PBEsol run on cubic Sr₂ZrTiO₆ (Fm3̄m, #225), -2% biaxial strain in the (111) plane finished: volume = 13 Å³/atom
LDA run on trigonal GaB₅N₄As₂ (P3m1, #156), at 8 GPa finished: volume = 10 Å³/atom
PBE run on monoclinic BaNCOCl (P2₁/m, #11) finished: volume = 20 Å³/atom
PBE run on LaFe4Si2 (Pnnm) finished: volume = 15 Å³/atom
PBE run on Ca2OBr2 (Cmmm) finished: volume = 24 Å³/atom
PET-OMat-S (machine-learned potential) run on rhombohedral SrAl₂ZrO₆ (R32, #155) finished: volume = 11 Å³/atom
r2SCAN run on orthorhombic Fe₂AlO₄ (Imma, #74) (remark: not the ground state) finished: volume = 10 Å³/atom
PBE run on cubic NaBaZrBiO₆ (F4̄3m, #216), +2.4% biaxial strain in the (001) plane finished: volume = 15 Å³/atom
LDA run on trigonal Co₂NiSi₆ (P3̄m1, #164) finished: volume = 12 Å³/atom
PBE run on rhombohedral Zn₂InAl₃O₈ (R3̄m, #166), at 4 GPa finished: volume = 10 Å³/atom
LDA run on monoclinic In₂GaPAs₂ (Cm, #8), +2% biaxial strain in the (001) plane finished: volume = 25 Å³/atom
PBE run on Ga2TiO5 (C2/c), +1.6% uniaxial strain along [010] finished: volume = 11 Å³/atom
PET-MAD-S 1.6 (machine-learned potential) run on trigonal TaNbCN (P3m1, #156), +1.2% biaxial strain in the (0001) plane finished: volume = 11 Å³/atom
PBEsol run on rhombohedral Pd₅PbSi (R3m, #160) finished: volume = 17 Å³/atom
MACE-MPA-0 (machine-learned potential) run on rhombohedral La₂InGaO₆ (R3, #146) finished: volume = 15 Å³/atom
CHGNet 0.3.0 (machine-learned potential) run on trigonal Cs₂PtC₂ (P3̄m1, #164) finished: volume = 31 Å³/atom [lab value: volume = 28.71 Å³/atom (diffraction)]
CHGNet 0.3.0 (machine-learned potential) run on orthorhombic TiV₂NbO₈ (Immm, #71) finished: volume = 11 Å³/atom
r2SCAN run on cubic Sr₂ZrSnO₆ (Fm3̄m, #225) finished: volume = 14 Å³/atom
rigid-ion Morse (force field) run on LiNbO3-type magnesium metasilicate, -1.2% biaxial strain in the (0001) plane finished: volume = 9 Å³/atom [lab value: unstrained MgSiO3 (Pbca): volume = 10.41 Å³/atom (diffraction)]
PBEsol run on In3P2As (P3m1) finished: volume = 26 Å³/atom
LDA run on cubic perovskite CsCdF3 (Pm-3m) finished: volume = 17 Å³/atom
PBEsol run on orthorhombic WMo₃ (Pmma, #51) finished: volume = 15 Å³/atom
MACE-MPA-0 (machine-learned potential) run on wolframite-type ScTaO4 (P2/c) finished: volume = 12 Å³/atom
PBEsol+D3 run on tetragonal Rb₂SnGeBr₆ (P4/mmm, #123) finished: volume = 35 Å³/atom
PET-OMat-S (machine-learned potential) run on C14 TaCo₂ (P6₃/mmc, #194) finished: volume = 13 Å³/atom [lab value: TaCo2 (Fd-3m): volume = 12.59 Å³/atom (diffraction)]
CHGNet 0.3.0 (machine-learned potential) run on orthorhombic MnNbO₄ (Cmmm, #65), at 4 GPa finished: volume = 11 Å³/atom
PBE run on rhombohedral LaGaO3 (R-3c), started as R-3c finished: volume = 12 Å³/atom [lab value: volume = 11.91 Å³/atom (diffraction)]
PBE run on rhombohedral Cu₂Cd₃P₁₀ (R3m, #160), +1% uniaxial strain along [1-100] finished: volume = 20 Å³/atom
PET-OMat-S (machine-learned potential) run on trigonal PbGe₃ (P3m1, #156) finished: volume = 29 Å³/atom
PET-OMat-S (machine-learned potential) run on sulvanite-type copper tantalum selenide finished: volume = 23 Å³/atom
SevenNet-l3i5 (machine-learned potential) run on tetragonal PdTiGe (P4/nmm, #129) finished: volume = 16 Å³/atom [lab value: PdTiGe (P-62m): volume = 15.52 Å³/atom (293 K, diffraction)]
PBE run on Pb2ZrTiO6 (P4mm), +1.5% uniaxial strain along [110] finished: volume = 14 Å³/atom